DFT results

| Crystal | Symmetry | Theory | Minimum vertical QP gap in eigenvalue-only self-consistent GW with fixed W (evGW0) [eV] | observed |
|---|---|---|---|---|
| Cd3ZnSe4 | P-43m | evGW0 from r2SCAN | 2.01 | - |
| AlTaO4 | Pbcn | evGW0 from r2SCAN | 5.95 | - |
| Si2ON2 | Cmc2_1 | evGW0 from r2SCAN | 7.97 | - |
| Mg2ZnO3 | P-3m1 | evGW0 from r2SCAN | 6.40 | - |
| Sr2OCl2 | Ibam | evGW0 from r2SCAN | 6.11 | - |
| InSb-I | - | evGW0 from r2SCAN | 0.57 | band gap 0.17 eV (ZnS type, 298 K) |
| BaZn2O3 | Immm | evGW0 from r2SCAN | 4.44 | - |
| BaPt(AsO4)2 | C2/m | evGW0 from r2SCAN | 4.46 | - |
| MgIn2N2 | R-3m | evGW0 from r2SCAN | 1.09 | - |
| Mg3N2 | Ia-3 | evGW0 from r2SCAN | 3.44 | band gap 2.8 eV |
| Sr3GeN3 | R-3 | evGW0 from r2SCAN | 1.28 | - |
| cristobalite-type BAsO4 | I-4 | evGW0 from r2SCAN | 9.19 | - |
| Sc2(CN2)3 | R-3c | evGW0 from r2SCAN | 6.09 | - |
| In3AlAs4 | P-43m | evGW0 from r2SCAN | 1.16 | - |
| orthorhombic KMgCl3 | - | evGW0 from r2SCAN | 8.65 | - |
| chalcopyrite MgSiP2 | I-42d | evGW0 from r2SCAN | 2.40 | band gap 2.34 eV (chalcopyrite, UV-vis-NIR transmittance) |